Calculated properties

Crystal & Symmetry & Case & Method & Remark & Result & measured \\
\hline
triclinic Cu$_8$TiSi$_3$S$_{12}$ & P1 & - & B3LYP & - & theoretical band gap 2.16 eV & - \\
Ca2Co12Si7 & P-6 & - & r2SCAN & - & shear modulus 88 GPa; Young's modulus 222 GPa & - \\
SmRh3Ge2 & Imma & - & r2SCAN & - & shear modulus 86 GPa; Young's modulus 219 GPa & - \\
tetragonal Ag$_3$SbS$_4$ (112) surface & I-42m & - & r2SCAN & - & surface energy 0.33 J/m² & - \\
Fe2AlB2 & Cmmm & - & r2SCAN & - & energy of the cheapest swap of two unlike atoms 1.98 eV & - \\
YIrCd2 & Cmcm & - & r2SCAN & - & volume 21.4 Å³ per atom & - \\
triclinic Bi$_7$Ta$_3$O$_{18}$ (bismuth tantalum oxide) & P1 & - & r2SCAN & - & net magnetic moment 0.00 μB per atom & - \\
monoclinic Rb$_2$Pb$_2$Te$_3$ (rubidium lead telluride) & C2/c & - & r²SCAN+rVV10 & - & volume 40.6 Å³ per atom & - \\
rhombohedral magnesium orthotellurate (Mg$_3$TeO$_6$) & R-3 & - & HSE06+D3 & - & theoretical band gap 5.44 eV & - \\
triclinic WMoO$_4$ (tungsten molybdenum oxide) & P-1 & - & r²SCANh & - & volume 11.2 Å³ per atom & - \\
rhombohedral Sn$_{15}$GeS$_{32}$ (01-12) surface & R-3m & - & r2SCAN & - & surface energy 0.41 J/m² & - \\
hexagonal BaGa(BO$_3$)F$_2$ & P6$_3$/m & substitutional cesium impurity at the barium site ($\mathrm{Cs_{Ba}}$) & the study of a defect (r²SCAN, against HSE06's band edges, with one trapped carrier's self-interaction removed) & - & defect's formation energy in mid-gap, under the growth that favours it 0.10 eV & - \\
monoclinic InAl$_7$N$_8$ (indium aluminum nitride) & Cm & - & r2SCAN & - & formation energy -1.39 eV per atom & - \\
tetragonal barium triselenide (BaSe$_3$) & P-42$_1$m & - & HSE06 & - & theoretical band gap 1.90 eV & band gap 1.6 eV (powder, optical absorption edge) \\
orthorhombic V$_5$SiC$_2$ (001) surface & Cmcm & - & r2SCAN & - & surface energy 2.69 J/m² & - \\
cubic lanthanum zirconate (La$_2$Zr$_2$O$_7$) & Fd-3m & - & r2SCAN & - & density 6.01 g/cm³; energy above competing phases -57 meV/atom; cohesive energy 7.36 eV/atom & density 6 g/cm³ (pyrochlore, theoretical density from XRD lattice parameter, X-ray diffraction) \\
ThCr2Si2-type SrPd2Sb2 & I4/mmm & (102) surface & r2SCAN & - & surface energy 0.63 J/m² & - \\
cubic Cd$_3$ZnSe$_4$ (cadmium zinc selenide) & P-43m & - & r²SCAN+rVV10, without spin-orbit coupling, over all directions & - & mean electron effective mass 0.11 electron masses & - \\
orthorhombic Ca$_3$Tl$_2$Ge$_3$ (calcium thallium germanide) & Pnma & (100)-oriented surface & r2SCAN & - & work function 3.64 eV & - \\
Ag7Sn & Fm-3m & - & r²SCAN+rVV10 & - & surface energy of the lowest termination of the easiest face 0.83 J/m² & - \\
rhombohedral Nb$_7$Zn$_6$ intermetallic & R-3m & (01-18)-oriented surface & r2SCAN & - & work function 4.18 eV & - \\
orthorhombic HfSnO$_4$ (hafnium tin oxide) & Cmmm & - & DD-RSH-CAM with spin-orbit coupling & - & theoretical band gap 5.41 eV & - \\
ZrS & P4/nmm & (001) surface, sites: 1 & RPA, on RPBE's structures & - & adsorption energy of H in the RPA 0.30 eV & - \\
tetragonal Hf$_5$BN$_4$ & I4/m & - & PBEsol & - & formation energy -1.68 eV per atom & - \\
orthorhombic Ra$_2$Sn intermetallic & Pnma & - & r2SCAN & - & formation energy -0.62 eV per atom & - \\
tetragonal MgCdSe$_2$ (magnesium cadmium selenide) & P-4m2 & gap: HSE06, wavelength: 589, thickness: 500 & an independent-particle absorption spectrum (r²SCAN, shifted to HSE06's gap) & - & theoretical height of the onset of absorption above the band gap 0.04 eV; refractive index at 589 nm 2.42; birefringence at 589 nm 0.008 & - \\
orthorhombic Mn$_3$Fe$_{13}$ intermetallic & Amm2 & (102)-oriented surface & r2SCAN & - & surface energy 2.35 J/m² & - \\
In5Bi2Te & I4/mcm & (213) surface & r²SCAN+rVV10 & - & surface energy 0.46 J/m² & - \\
tetragonal SmMnSbO & P4/nmm & - & r2SCAN & - & formation energy -1.95 eV per atom & - \\
trigonal Sr$_3$Ga$_3$SbSi$_2$O$_{14}$ & P321 & - & HSE06 & - & theoretical band gap 5.51 eV & - \\
triclinic Na$_3$LiTeO$_5$ & P-1 & - & HSE06 & - & theoretical least direct gap 4.45 eV & - \\
rhombohedral Zr$_2$Ti$_2$C$_3$ (zirconium titanium carbide) & R-3m & (0001)-oriented surface & r2SCAN & on (0001), next to Ti & energy of H2O's fragments side by side in r2SCAN -3.66 eV & - \\